Calculations on WReS₃Se in P3m1 with DFT-LDA yield an electronic density of states near the Fermi level (within about 0.2 eV) of 0.558 states/eV per atom, a spin polarization near the Fermi level of 4.39 % and a largest on-site spin moment of 0.286 Bohr magnetons.

Calculations on ordered InP₀.₂As₀.₈ in I4̄ (-2% biaxial strain in the (001) plane) with r2SCAN+D3(BJ)-ATM yield an energy relative to the unstrained structure of 5.927 meV per atom and a half-trace of the in-plane stress tensor (compression negative) of -1.757 GPa.

With SevenNet-0 (machine-learned potential), we obtain for Ru7Ir3 in P-6m2 a shear modulus (VRH average) of 41.56 GPa, a Hill Young's modulus E_H of 119.1 GPa, a c11 of 346.5 GPa, a c12 of 276.0 GPa, a c13 of 262.7 GPa and a c33 of 389.7 GPa.

With PET-OMat-S (machine-learned potential), we obtain for PdSn4 in Ccce (-2.25% biaxial strain in the (100) plane) an average volume per atom of 24.3 A^3/atom. As measured, unstrained PdSn4 (Ccce) has a volume of 23.55 Å³/atom (diffraction).

With PBE+U, we obtain for CsCoNO4 in Pna21 an average volume per atom of 14.8 A^3/atom.

Calculations on Pr₂MnN₂Cl₂ in I4/mmm with MACE-MPA-0 (machine-learned potential) yield a bulk modulus K of 59 GPa.

Calculations on β-Sn3N4 in P63/m with DFT (PBE) yield a unit cell dimension a of 8.939 Å, a lattice parameter c of 3.472 Å, a crystallographic density D_x of 5.698 g/cm3 and a ⟨d_NN⟩ of 2.052 Å. Measurements on Sn3N4 (γ, spinel, Fd-3m) find a density of 7.42 g/cm³.

With DFT (PBEsol), we obtain for YScN2 in C2/m (+1% biaxial strain in the (001) plane) a unit cell dimension a of 11.06 Å, a lattice constant b of 3.338 Å, a lattice parameter c of 5.715 Å, a crystallographic density D_x of 5.178 g/cm3, a ⟨d_NN⟩ of 2.283 Å and a distance from nitrogen to the closest atom in its first coordination shell of 2.242 Å.

Calculations on WRe in R3̄m (at 16 GPa) with SCAN yield an electronic density of states near the Fermi level (within about 0.2 eV) of 0.742 states/eV per atom.

With MACE-MPA-0 (machine-learned potential), we obtain for ordered Ga₀.₅Al₀.₅As₀.₅Sb₀.₅ in R3m (+1.6% biaxial strain in the (0001) plane) (remark: without LO-TO splitting) a top zone-centre optical mode of 288 cm^-1.

Calculations on delta′-NbN with DFT (PBEsol) yield an electronic density of states near the Fermi level (within about 0.2 eV) of 0.199 states/eV per atom and a mean carrier speed at the Fermi energy of 4.789 10⁵ m/s.

Calculations on ZnTa₂O₆ in C2/m (at 10 GPa) with PBE0@PBE yield a calculated energy band gap of 6.47 eV. In experiments on ZnTa2O6 (Pbcn) at ambient pressure, the band gap is 4.36 eV.

Calculations on La2Ag4MgCd in P4/mmm with DFT (r2SCAN) yield an average volume per atom of 23.5 A^3/atom.

With DFT (r2SCAN), we obtain for defect chalcopyrite ZnGa₂S₄ in I4̄ (+1% uniaxial strain along [100], other dimensions held) a ⟨d_NN⟩ of 2.296 Å, a distance from gallium to the closest atom in its first coordination shell of 2.286 Å and a maximum first-shell bond length around gallium of 2.292 Å.

With DFT (PBEsol), we obtain for BiScO₃ in Pnma a calculated minimum direct band gap of 2.814 eV.

Calculations on a freestanding sheet of TaS₂ with DFT (r2SCAN) yield a wavenumber of the lowest-lying optical phonon at the Brillouin zone centre (negative if imaginary) of 223.2 cm^-1.

With HSE06@PBE, we obtain for LiSb₃S₈ in P2₁/c (at 3 GPa) a calculated energy band gap of 0.90 eV.

With DFT-LDA, we obtain for TaVSi₄ in C222 a formation enthalpy of -0.55 eV per atom.

Calculations on InAlO₃ in P6₃/mmc (+2% biaxial strain in the (10-10) plane, other dimensions held) with DFT (PBE) (remark: without LO-TO splitting) yield a top zone-centre optical mode of 682 cm^-1.

Calculations on Fe₂Co₃Ni₃ in P4mm with EAM (force field) yield a c44 of 107.6 GPa, a Hill-averaged Poisson ratio of 0.333, a longitudinal sound velocity v_l (polycrystalline) of 5.284 km s⁻¹, a speed of sound (shear waves, polycrystal) of 2.647 km s⁻¹ and a Debye temperature (elastic) of 395.3 K.

Calculations on La₂Y₂Sc₂O₉ in P3m1 with DFT-LDA (remark: doubtful) yield a directional harmonic mean hole mass ⟨1/m_h*⟩⁻¹ of 4.266 mₑ.

Calculations on ordered Zr₀.₅Ti₀.₅SSe in P3m1 (-4.5% biaxial strain in the (0001) plane) with PBE+D3(BJ) yield an average volume per atom of 19.7 A^3/atom.

With DFT-LDA, we obtain for Hg3SeTe2 in P3m1 (-3.6% uniaxial strain along [0001], other dimensions held) an energy relative to the unstrained structure of 10.40 meV per atom and a uniaxial tensile stress (negative in compression) of -2.914 GPa.

With DFT (r2SCAN), we obtain for ordered Hf₀.₂₅Zr₀.₇₅S₂ in Cmmm an average volume per atom of 20.2 A^3/atom.

With DFT (PBE), we obtain for Mg2GeSiO6 in Cc (+3.6% uniaxial strain along [010]) an average volume per atom of 11.9 A^3/atom.

Calculations on ordered In₀.₆Al₀.₄P in R3m with PET-MAD-S 1.6 (machine-learned potential) (remark: without LO-TO splitting) yield a top zone-centre optical mode of 457 cm^-1.

With DFT (PBE), we obtain for PbSnSSe in Pmm2 (-0.75% biaxial strain in the (001) plane) a maximum first-shell bond length around sulfur of 3.396 Å and a strain along the (001) plane normal of 0.657 %.

Calculations on perovskite KTaO₃ (-1.5% uniaxial strain along [110]) with HSE06@PBE yield a calculated energy band gap of 3.91 eV. Measurements on unstrained KTaO3 (Pm-3m) find a band gap of 3.5 eV (powder, diffuse reflectance).

Calculations on ilmenite-type CdSnO₃ (+1.6% uniaxial strain along [0001]) with DFT (PBEsol) yield an energy relative to the unstrained structure of 1.174 meV per atom and a uniaxial tensile stress (negative in compression) of 2.032 GPa.

With DFT (r2SCAN), we obtain for NbFeP in F4̄3m a c44 of 113.7 GPa, a Hill-averaged Poisson ratio of 0.279, a longitudinal sound velocity v_l (polycrystalline) of 7.321 km s⁻¹, a speed of sound (shear waves, polycrystal) of 4.052 km s⁻¹ and a Debye temperature (elastic) of 556.7 K.

Calculations on BaCa₂Bi₂ in P3̄m1 with DFT-LDA yield a bulk modulus K of 32 GPa.

Calculations on LiBaV₂O₆ in P4/mmm with DFT (r2SCAN) yield a total magnetic moment per atom of 0.10 μB/atom.